Simulation summary

Compound & Symmetry & System & Method & Remark & Result & measured \\
\hline
ZrAuCuIn & F-43m & - & HSE03 & - & calculated electronic band gap 0.00 eV & - \\
Ta₃Sn & Pm3̄n & (001) biaxial strain, ε = -1.2% & HSE12s & - & cell volume per atom 18.2 Å3/atom & unstrained Ta3Sn (Pm-3n): volume = 18.36 Å³/atom (diffraction) \\
cadmium diarsenide & I4₁22 & - & r2SCAN & - & incompressibility 45 GPa & - \\
ordered In₀.₅Ga₀.₅P₀.₅Sb₀.₅ & R3m & ε_[0001] = +2.4%, uniaxial & WC & - & density of states within about 0.2 eV of the Fermi energy 0.093 states/eV per atom; strain energy 4.622 meV atom⁻¹; uniaxial stress (tension positive) 2.190 GPa & - \\
CuGa₃As₂Te₂ & P4̄m2 & - & LDA & doubtful: the gap is so narrow that the bands may be crossed or inverted & calculated electronic band gap 0.05 eV & - \\
Cs₃AuCl₂ & I4/mmm & - & WC & doubtful: it includes the strain energy of another functional's geometry & E_f -1.39 eV/atom & - \\
YVSe4 & I41/amd & - & r2SCAN & - & calculated electronic band gap 0.52 eV & - \\
FeAlO₄ & P2₁/c & at the lattice parameters of RuAlO₄ & CHGNet 0.3.0 (machine-learned potential) & without LO-TO splitting & highest-frequency Γ mode without LO–TO splitting 562 cm⁻¹ & - \\
Ca₂HgGe & I4/mmm & - & r2SCAN & - & a 5.249 Å; length of lattice vector c 7.335 Å; volumetric mass density 5.807 g/cm3; mean NN distance 3.202 Å; avg. distance from Ca to its 8 NNs 3.202 Å & - \\
HfSi₃C₄ & Amm2 & - & PET-OMAD-S (machine-learned potential) & - & incompressibility 184 GPa & - \\
YAuC2 & Amm2 & - & LDA & doubtful: it relaxed to a cell whose proportions differ from the given one's by over 8% & E_f 0.22 eV/atom & - \\
Cu₃Ag₃O₂ & P1 & - & HSE06 & - & alloy formation enthalpy from the P3̄1m parent compounds Ag₃O and Cu₃O 20.58 meV atom⁻¹ & - \\
MnV2S6 & C2/m & - & HSE06+D3(BJ) & doubtful & magnetic moment 0.06 Bohr magnetons per atom & - \\
2H-tungsten(IV) selenide & - & - & GFN1-xTB (tight binding) & - & cell volume per atom 18.9 Å3/atom & volume = 20.26 Å³/atom (diffraction) \\
Cs₂ZnCl₃F₂ & Amm2 & - & LDA & doubtful: it relaxed to a cell whose proportions differ from the given one's by over 8% & E_f -1.95 eV/atom & - \\
Mg2ZrPt4Ge & P4/mmm & - & HSE06 & without LO-TO splitting & highest-frequency Γ mode without LO–TO splitting 325 cm⁻¹ & - \\
AuCrS₂ & R3̄m & +2% biaxial strain in (101̄0), no Poisson relaxation & WC & - & maximum local spin moment 2.912 Bohr magnetons & - \\
Y2GaSi2 & Immm & - & r2SCAN & - & electron-phonon coupling constant λ 0.453; electronic mean free path at T = 300 K 6.392 nm & - \\
Ba₂LaNbO₆ & C2/m & ε_[100] = -1%, uniaxial & r2SCAN & without LO-TO splitting & highest-frequency Γ mode without LO–TO splitting 766 cm⁻¹ & - \\
ordered LuTa₀.₅Nb₀.₅O₄ & I4̄ & - & PBEsol & - & conduction-band effective mass 2.92 mₑ & - \\
SrAgLaIn & P4mm & - & PBEsol & - & E_f -0.36 eV/atom & - \\
ordered Pt₃Si₀.₅Ge₁.₅ & C2/m & ε_[100] = +0.8%, uniaxial & PET-OMAD-S (machine-learned potential) & without LO-TO splitting & highest-frequency Γ mode without LO–TO splitting 284 cm⁻¹ & - \\
kesterite copper zinc tin selenide & I4̄ & - & r2SCAN & - & lowest zone-center optical phonon frequency (negative if imaginary) 60.95 cm⁻¹ & - \\
BaAu₂ZnGa & I4̄m2 & - & vdW-DF-cx & - & E_f -0.53 eV/atom & - \\
cyclohexaselenium (elemental selenium) & - & at 8 gigapascals & vdW-DF3-opt2 & - & cell volume per atom 21.0 Å3/atom & Se (R-3) at ambient pressure: volume = 27.51 Å³/atom (diffraction) \\
MgLaCu₂ & Fm3̄m & (111) biaxial strain, ε = +2.4% & LDA & doubtful & strain energy 2.484 meV atom⁻¹ & - \\
Nb₂TaVC₂ & Cm & - & PBEsol & - & lowest zone-center optical phonon frequency (negative if imaginary) 141.4 cm⁻¹; electron-phonon coupling constant λ 0.205; electronic mean free path at T = 300 K 11.81 nm & - \\
Au₂In₂B & Immm & - & r2SCAN & - & E_f 0.31 eV/atom & - \\
Sc₃Ir₂Ga & P4/mmm & - & HSE06 & - & Voigt–Reuss–Hill shear modulus 72.18 GPa; Young's modulus (Voigt–Reuss–Hill average) 183.9 GPa; elastic constant C11 206.6 GPa; elastic constant C12 116.6 GPa; elastic constant C13 98.22 GPa; elastic constant C33 185.6 GPa & - \\
CaTl₂Br₄ & C2/m & - & SevenNet-l3i5 (machine-learned potential) & - & E_f -1.46 eV/atom & - \\
SrMg₃Pd₂ & P6/mmm & - & HSE12 & - & density of states within about 0.2 eV of the Fermi energy 0.346 states/eV per atom & - \\
Sn₄PbTe₅ & I4 & - & HSE06 & - & E_f -0.31 eV/atom & - \\